## cubic TaNiSi in F-43m, No. 216
PBE results
remark: doubtful: it includes the strain energy of another functional's geometry
formation energy: -0.32 eV/atom

## ScCl3 in R-3, neutral Sc vacancy, under +1.5% of biaxial strain in the (0001) plane, 32-atom cell
r2SCAN+rVV10 results
net spin moment of the cell: 3 μB
largest spin moment on one atom: 0.402 μB

## orthorhombic ScZrGa2 in Pmmm, No. 47, (110) slab, film 4.8 angstroms in thickness
PBE results
remark: doubtful: it includes the strain energy of another functional's geometry
surface energy: 1.29 J/m2

## Cu3Sn in P63/mmc
PBEsol results
formation energy: -0.04 eV/atom
expt.: Cu3Sn (ε): formation enthalpy = -30 kJ/mol

## rhombohedral ordered AlP0.2As0.8 in R3m, No. 160, neutral arsenic vacancy (V_As) (site 1 of 4), supercell of 40 atoms
LAK results
remark: doubtful
net spin moment of the cell: 1 μB

## orthorhombic GeS, 2D slab, 4L
rev-vdW-DF2 results
electron affinity: 3.82 eV
expt.: GeS (Pnma): electron affinity = 4.11 eV (photoemission ionisation energy minus band gap)

## rhombohedral NiAgAl2 in R-3m, No. 166
EAM (force field) results
remark: doubtful: it relaxed to a cell whose proportions differ from the given one's by over 8%
lowest optical phonon at the zone centre (negative if imaginary): 57.82 cm⁻¹

## trigonal Ag5Hg in P3m1, No. 156
PBEsol results
density of states within about 0.4 eV of the Fermi level: 0.274 states/eV per atom

## PdSe2 in Pa-3, (100) surface, 12.4 Å film
PBEsol results
work function: 4.91 eV
expt.: PdSe2 (puckered pentagonal layered, Pbca): work function = 4.88 eV (film, 20 layers, Kelvin probe force microscopy)

## ReCoSi2 in P21
PBEsol results
calculated band gap: 0.00 eV

## orthorhombic SrSnO3 in Pnma, (001) surface, 11.6 Å film
PBE results
surface energy: 1.08 J/m2

## monoclinic MgSnO2 in Pm, No. 6, neutral oxygen vacancy (V_O) (site 4 of 6), pure-element reservoirs, 24-atom supercell
vdW-DF results
remark: doubtful: it includes the strain energy of another functional's geometry
formation energy: 6.25 eV

## tetragonal ordered Ga0.2Al0.8As in I-4, No. 82
SevenNet-l3i5+D3(BJ) (machine-learned potential) results
formation energy: -0.42 eV/atom

## In4Ga4SeS3Te4, 2D slab
HSE06@PBE results
remark: doubtful
electron affinity: 3.59 eV

## cubic V2MoRu in Fm-3m, No. 225, (110) slab, film 6.4 angstroms in thickness
r2SCAN results
work function: 4.77 eV

## α-LiAlO2, (11-20) slab, film 8.4 angstroms in thickness
PBE+D3(BJ) results
remark: doubtful: it includes the strain energy of another functional's geometry
surface energy: 2.77 J/m2

## hexagonal Na3Bi in P63/mmc, No. 194, (0001) slab, film 4.8 angstroms in thickness
HSE06 results
electron affinity: 2.40 eV

## Bi2Sb2SeSTe4 in Cm, sheet, 1 layer
optB88-vdW results
remark: doubtful
electron affinity: 5.09 eV

## B1 AgCl, cadmium replacing silver (Cd_Ag), sublattice concentration 1/16
PBEsol results
calculated widest gap near the Fermi level: 0.543 eV
calculated gap between filled and empty levels: 0.000 eV
expt.: undoped AgCl (Fm-3m): band gap = 3.25 eV (indirect)

## trigonal Nb2CN in P3m1, No. 156
PBEsol results
lattice constant a: 3.264 Å
lattice constant c: 5.784 Å
density: 6.593 g/cm³
mean distance to the nearest neighbour: 2.018 Å
shortest distance between two atoms: 2.015 Å

## C40 WSi2, (0001) slab, film 8.9 angstroms in thickness
rev-vdW-DF2 results
work function: 4.54 eV
expt.: WSi2 (I4/mmm): work function = 4.7 eV (300 K)

## trigonal NbWSSe3 in P3m1, No. 156, molybdenum replacing tungsten (Mo_W), sublattice concentration 1/4
PET-OMAD-S (machine-learned potential) results
remark: doubtful: it includes the strain energy of another functional's geometry
substitution energy: -0.38 eV

## cubic Ta in Im-3m, No. 229, (111) slab, film 4.7 angstroms in thickness
PBEsol results
density of states within about 0.2 eV of the Fermi level: 0.977 states/eV per atom

## rock-salt TiN, (110) slab, film 9.0 angstroms in thickness
r2SCAN results
work function: 2.92 eV
expt.: TiN (Fm-3m): work function = 3.9 eV (device electrode)